Crystal; Symmetry; Case; experimental value; Functional; Remark; Result
Ga2In3Te5; No. 12; neutral In-on-Te antisite (In(Te)) (site 1 of 3), simulation box of 30 atoms; -; WC; -; density of states within about 0.4 eV of the Fermi level 0.370 states/eV per atom
Ti2SiMoC4; P3m1; Ga substituting for Si (site 1 of 2), 1 in 6; -; GGA-PBEsol; -; density of states within about 0.4 eV of the Fermi level 0.385 states/eV per atom
TiHfW2Si2Ge6; No. 5; -; -; r²SCAN; -; "density of states within about 0.4 eV of the Fermi level 0.326 states/eV per atom; energy of mixing from WTiSiGe3 and WHfSiGe3 in the C2 structure 1.971 meV/atom"
A15 AuV3; -; Li incorporated on the Au sublattice (Li(Au)), 1 in every 8 substituted; -; HSE; -; density of states within about 0.4 eV of the Fermi level 0.757 states/eV per atom
Al9LaCa2; No. 166; Sr incorporated on the La sublattice (Sr(La)), 1 in every 4 substituted; -; GGA-PBEsol; -; density of states within about 0.4 eV of the Fermi level 0.445 states/eV per atom
γ′-Cu3Al; -; -; -; DFT-LDA; -; density of states within about 0.4 eV of the Fermi level 0.286 states/eV per atom
Sn4AuPd2; No. 166; neutral Au-on-Pd antisite (Au(Pd)), simulation box of 28 atoms; -; GGA-PBEsol; -; density of states within about 0.4 eV of the Fermi level 0.354 states/eV per atom
In2CuAgAu2; No. 115; -; -; HSE; -; density of states within about 0.4 eV of the Fermi level 0.323 states/eV per atom
Co2Fe7; No. 164; Au incorporated on the Fe sublattice (Au(Fe)) (next to 4 Co and 4 Fe), 1 in every 28 substituted; -; optPBE-vdW; -; "density of states within about 0.4 eV of the Fermi level 0.784 states/eV per atom; spin polarisation near the Fermi level -14.00 %; net spin moment of the cell 81.09 μB; largest spin moment on one atom 2.605 μB"
MoY3C3; No. 63; neutral vacancy on the Y sublattice (V(Y)) (site 2 of 2), simulation box of 28 atoms; -; r²SCAN; -; density of states within about 0.4 eV of the Fermi level 0.262 states/eV per atom
GaSc3O; No. 194; neutral vacancy on the Sc sublattice (V(Sc)), simulation box of 30 atoms; -; GGA-PBEsol; -; density of states within about 0.4 eV of the Fermi level 0.744 states/eV per atom
Al6PdGe2; No. 157; neutral vacancy on the Al sublattice (V(Al)) (12-fold site), simulation box of 27 atoms; -; GGA-PBEsol; -; density of states within about 0.4 eV of the Fermi level 0.284 states/eV per atom
Fe2Lu; No. 194; -; Fe2Lu (Fd-3m): ordered moment 1.67 μB (for Fe, polarized neutron scattering); r²SCAN; -; "density of states within about 0.4 eV of the Fermi level 1.016 states/eV per atom; spin polarisation near the Fermi level -62.23 %; largest spin moment on one atom 2.518 μB"
BiPd9Hf2; No. 123; neutral C in an interstitial position (C(i)), simulation box of 24 atoms; -; r²SCAN+SOC; -; density of states within about 0.4 eV of the Fermi level 0.383 states/eV per atom
MoAl5; P6322; Bi substituting for Mo, 1 in 8; -; optB88-vdW; -; density of states within about 0.4 eV of the Fermi level 0.316 states/eV per atom
InPd6Zr; No. 123; Nb incorporated on the Zr sublattice (Nb(Zr)), 1 in every 4 substituted; -; r²SCAN-L; doubtful: the average over energy may be far from the value at the Fermi level itself, and can even change the other way; density of states within about 0.4 eV of the Fermi level 0.340 states/eV per atom
Ti4N3; No. 139; neutral vacancy on the Ti sublattice (V(Ti)) (5-fold site), simulation box of 35 atoms; -; N12; -; density of states within about 0.4 eV of the Fermi level 0.600 states/eV per atom
TaNi2S3; P21/m; -; -; DFT-LDA; -; density of states within about 0.4 eV of the Fermi level 0.607 states/eV per atom
Co2TiP2; No. 164; Fe incorporated on the Co sublattice (Fe(Co)), with 16.7% iron; -; DFT-LDA; -; density of states within about 0.4 eV of the Fermi level 0.783 states/eV per atom
In2Pt3Mg3; No. 193; -; -; r²SCAN; -; density of states within about 0.4 eV of the Fermi level 0.339 states/eV per atom
SnNiBa; No. 198; -; -; r²SCAN; -; density of states within about 0.4 eV of the Fermi level 0.411 states/eV per atom
GaAuCr4C2; No. 187; neutral vacancy on the Cr sublattice (V(Cr)) (site 2 of 2), simulation box of 32 atoms; -; r²SCAN; doubtful: the cells may be in different spin or electronic states, so their differences needn't come from the stated change; density of states within about 0.4 eV of the Fermi level 0.685 states/eV per atom
GaTi2C; No. 166; -; -; v2-sregTM; -; density of states within about 0.4 eV of the Fermi level 0.387 states/eV per atom
SrCaIr2Si2; P4mm; neutral Ca vacancy, 24-atom cell; -; GGA-PBEsol; -; density of states within about 0.4 eV of the Fermi level 0.483 states/eV per atom